First-principles data

## monoclinic Fe3Ni3P2 (C2, No. 5)
DFT-r2SCAN results
shear modulus: 75 GPa
Young's modulus: 197 GPa

## rhombohedral AgScS2 (R3m, No. 160)
HSE06+D3 results
volume: 20.0 Å³/atom

## orthorhombic YFe6Ga6 (Immm, No. 71)
DFT-r2SCAN results
volume: 14.2 Å³/atom

## Zr3CoN (Cmcm)
DFT-r2SCAN results
energy of the cheapest swap of two unlike atoms: 4.03 eV

## monoclinic Pd6B (C2/c, No. 15), (001) slab
RPBE results
adsorption energy of H by RPBE: -0.33 eV
adsorption energy of OH by RPBE: 0.86 eV
adsorption energy of H less that of OH by RPBE: -1.19 eV

## monoclinic ZrTiSe4 (P2/m, No. 10)
r²SCAN+rVV10 results
density: 5.27 g/cm³
energy above competing phases: 19 meV/atom
cohesive energy: 5.02 eV/atom
states at Fermi level: 0.02 per eV per atom

## quartz-type GaAsO4
DFT-r2SCAN results
density: 4.19 g/cm³
cohesive energy: 4.50 eV/atom
experiment: density = 4.2 g/cm³ (hexagonal, calculated from X-ray cell)

## trigonal Li7In2 (P-3m1, No. 164), (01-11) slab
DFT-r2SCAN results
surface energy: 0.63 J/m2

## CaNb3O6 (Immm)
DFT-HSE06 results
volume: 12.1 Å³/atom

## orthorhombic FeSb2 (Pnnm, No. 58)
r²SCAN+rVV10 results
computed band gap: 0.00 eV
experiment: band gap = 0.03 eV (single crystal, thermally activated resistivity)

## Pb7Bi4Se13 (C2/m), neutral Se vacancy, Se-rich
r²SCAN+rVV10 results
formation energy: 2.06 eV

## orthorhombic Ag2HfS3 (Cmce, No. 64)
DFT-r2SCAN results
energy of the cheapest swap of two unlike atoms: 1.65 eV

## tetragonal Ti2Pd9Tl (P4/mmm, No. 123)
DFT-r2SCAN results
net magnetic moment: 0.00 μB/atom

## olivine-type Mg2SiS4 (Pnma, No. 62)
DFT-r2SCAN results
electronic permittivity by r2SCAN: 4.61

## monoclinic Sr2GaPbN (P21/m, No. 11)
DFT-r2SCAN results
net magnetic moment: 0.00 μB/atom

## rhombohedral RbTbO2 (R-3m, No. 166)
DFT-r2SCAN results
volume: 17.3 Å³/atom

## orthorhombic SrNiAl4 (Cmcm, No. 63)
DFT-r2SCAN results
density: 3.78 g/cm³
energy above competing phases: 76 meV/atom
cohesive energy: 3.83 eV/atom
states at Fermi level: 0.31 per eV per atom

## monoclinic MnGa7Al24N32 (Cm, No. 8)
DFT-r2SCAN results
bulk modulus: 206 GPa

## HfZrTi2As2 (I4mm)
RPA on RPBE's orbitals, for r²SCAN's lowest face results
surface energy by the RPA: 1.90 J/m²

## monoclinic MgZrAu4 (C2/m, No. 12)
DFT-r2SCAN results
volume: 18.2 Å³/atom

## monoclinic AsS2 (C2/m, No. 12)
optB86b-vdW results
density: 3.62 g/cm³
energy above competing phases: 20 meV/atom

## Mg2HfZr2 (I4/mmm), (001) surface
DFT-r2SCAN results
work function: 3.00 eV

## monoclinic Ba2Hf3S8 (C2/m, No. 12)
r²SCAN+rVV10 results
shear modulus: 16 GPa
Young's modulus: 44 GPa

## trigonal W5CdB18 (P3m1, No. 156), dilute Cd solute
DFT-r2SCAN results
remark: with the Cd on B
heat of solution of the dopant: 4.93 eV
heat of solution of the dopant at saturation: 4.93 eV
change of volume by one atom of the dopant: 7.4 Å³
binding energy of the dopant with a vacancy: 1.94 eV

## monoclinic YNiO3 (P21/c, No. 14)
r²SCAN+U results
largest atomic moment: 1.48 μB
magnetisation: 0.22 T
lead of parallel spins over the best other order: 29 meV per magnetic atom
experiment: ordered moment = 1.4 μB (monoclinic perovskite, for Ni, Ni2+ site of charge-disproportionated structure)

## orthorhombic KCu2VS4 (Ama2, No. 40)
DFT-r2SCAN results
electrons' distance to the next band at their edge: 0.08 eV
holes' least distance to the next band, among the states near their edge: 0.00 eV
hole mass in the lightest direction: 1.29 mₑ
hole mass in the heaviest direction: 3.51 mₑ
distance from the holes' edge to the other spin's: 0.00 eV
holes' distance to the next band at their edge: 0.12 eV

## tetragonal In2Se2S (I41md, No. 109)
r²SCAN+rVV10 results
net magnetic moment: 0.00 μB/atom

## orthorhombic Y4AgSe3 (Cmmm, No. 65)
r²SCAN+rVV10 results
computed band gap: 0.00 eV

## cubic In2V2O7 (Fd-3m, No. 227), (210) slab
r²SCAN+U+rVV10 results
surface energy: 1.34 J/m2

## tetragonal Fe8Al (I4/mmm, No. 139)
OFR2 results
largest atomic moment: 2.26 μB
magnetisation: 1.92 T
size of the spin polarisation at Fermi level: 10 %
lead of parallel spins over the best other order: 88 meV per magnetic atom

## tetragonal ScTa4C4 (I4/m, No. 87), (110) slab
DFT-r2SCAN results
surface energy: 2.50 J/m2

## triclinic Ni7PtSi8 (P-1, No. 2), (02-1) slab, spin-paired calculation
DFT-r2SCAN results
work function: 4.89 eV